Simulation summary

## Ru6Pt (space group C2/m)
r2SCAN+SOC results
density of states within about 0.4 eV of the Fermi energy: 0.995 states/eV per atom

## AlFe₂LaO₆ (100) surface (space group Imm2, No. 44), film 11.1 angstroms in thickness
HSE03 results
IP: 6.42 eV

## ZnNi₂V (space group P4/mmm, No. 123), Cd at the Zn position, 1/8 substitution
DFT (r2SCAN) results
density of states within about 0.4 eV of the Fermi energy: 0.694 states/eV per atom

## ScLuY₂O₆ (010) surface (space group P2₁/c, No. 14), film 8.2 angstroms in thickness
DFT-PBEsol results
E_vac − E_CBM: 2.35 eV

## HfNiP (space group P-6m2), Cu substituting for Ni, 1 in 12
hybrid DFT (HSE06) results
ΔE_sub: 1.13 eV

## lithium monoarsenide (space group P2₁/c, No. 14)
WC results
average volume per atom: 17.8 Å^3/atom
experiment: volume = 18.01 Å³/atom (diffraction)

## Ru₂SrGeAs (100) surface (space group I4mm, No. 107), film 6.3 angstroms in thickness
DFT (r2SCAN) results
work function φ: 3.94 eV

## Ca2Rh4NiB4 (space group Fmmm), Zr substituting for Ca, 1 in 8
DFT-PBEsol results
ΔE_sub: 0.33 eV

## ZnCdMgSe₃ (space group Cm, No. 8), neutral missing Mg atom, 36-atom supercell
DFT (r2SCAN) results
net μ_spin per cell: 1.912 μ_B
maximum spin magnetic moment on a single atom: 0.279 μ_B

## Sb₃Se₄ (space group R3̄m, No. 166), sheet, 2 layers thick
HSE12s results
density of states within about 0.2 eV of the Fermi energy: 0.361 states/eV per atom

## ZnLaAs₂, (100) film, approximately 8 Å thick, indexed in the ordered unit cell, with Mg on the outermost Zn sites
DFT-PBEsol results
⟨dNN⟩: 2.635 angstrom
z_max − z_min of the atomic positions: 7.396 angstrom
nearest-neighbor distance between a substituted site and the rest of the film: 2.564 angstrom

## Nb4Mo3Cr (space group P4/mmm), (110) surface, 11.2 Å film
hybrid DFT (HSE06) results
calculated E_gap: 0.00 eV

## MgCa₅ (space group P6̄m2, No. 187), neutral interstitial H atom, Mg-rich environment, 24 atoms per supercell
DFT-PBEsol results
defect formation enthalpy ΔHf: -0.89 eV

## MoW₃S₃Se₅ (space group Pm, No. 6), Fe at the Mo position, 1/4 substitution
MACE-MPA-0 (machine-learned potential) results
remark: doubtful: it includes the strain energy of another functional's geometry
ΔE_sub: 2.03 eV

## HgCu₂SiS₃Se (010) surface (space group Cm, No. 8), film 3.9 angstroms in thickness
DFT (r2SCAN) results
γ_surf: 0.43 J/m2

## TlMnCl3 (space group Pnma), (001) surface, 21.7 Å film
DFT (r2SCAN) results
net magnetic moment μ: 1.00 μB per atom

## SnZnYb (space group P6₃mc, No. 186)
hybrid DFT (HSE06) results
remark: doubtful
density of states within about 0.2 eV of the Fermi energy: 0.104 states/eV per atom

## NbTa₈ (space group I4/mmm, No. 139)
DFT-PBEsol results
density of states within about 0.2 eV of the Fermi energy: 1.364 states/eV per atom
shear modulus (VRH average): 65.19 GPa
VRH-averaged elastic modulus E: 176.8 GPa
elastic stiffness coefficient c11: 284.1 GPa
elastic stiffness coefficient c12: 162.7 GPa
elastic stiffness coefficient c13: 164.8 GPa

## Ga₃RhSc₂ (101̄0) surface (space group P6₃/mmc, No. 194), film 13.6 angstroms in thickness
DFT-PBEsol results
γ_surf: 1.39 J/m2

## MoNbSi (101̄0) surface (space group P6̄2m, No. 189), film 11.9 angstroms in thickness
DFT (r2SCAN) results
work function φ: 4.34 eV

## MoReS3Se (space group Cm), sheet, 1 layer
rVV10 results
cleavage energy Ecl: 0.51 J/m2

## Cu₃Fe₄TmO₁₂ (space group Im3̄, No. 204), Ni at the Cu position, 1/6 substitution
DFT-PBEsol results
density of states within about 0.4 eV of the Fermi energy: 0.793 states/eV per atom
degree of spin polarisation around EF: -53.90 %
net μ_spin per cell: 14.5 μ_B
maximum spin magnetic moment on a single atom: 1.705 μ_B

## Al₆NbTi₅ (001) surface (space group Immm, No. 71), film 11.9 angstroms in thickness
HSEsol results
remark: doubtful: it includes the strain energy of another functional's geometry
γ_surf: 1.94 J/m2

## In₃IrCa₃Ge₂ (101̄0) surface (space group P6̄2m, No. 189), film 12.6 angstroms in thickness
hybrid DFT (HSE06) results
remark: doubtful: it includes the strain energy of another functional's geometry
γ_surf: 0.91 J/m2